DFT results

According to GGA-PBEsol, Sc$_{3}$Ta$_{3}$Ga$_{2}$N$_{2}$ (Amm2, #38) has a cell volume per atom of 15.1 Å³/atom.
According to SevenNet-0+D3(BJ) (machine-learned potential), gamma-TeO2 (P212121) has a cell volume per atom of 15.2 Å³/atom. In the lab, it shows a volume of 15.23 Å³/atom (diffraction).
According to rigid-ion Morse (force field), ilmenite-type magnesium metastannate (R$\bar{3}$, #148) has a cell volume per atom of 11.5 Å³/atom.
According to PET-MAD-S 1.6+D3(BJ) (machine-learned potential), Bi$_{3}$SbTe$_{6}$ (Cm, #8) has a cell volume per atom of 34.5 Å³/atom.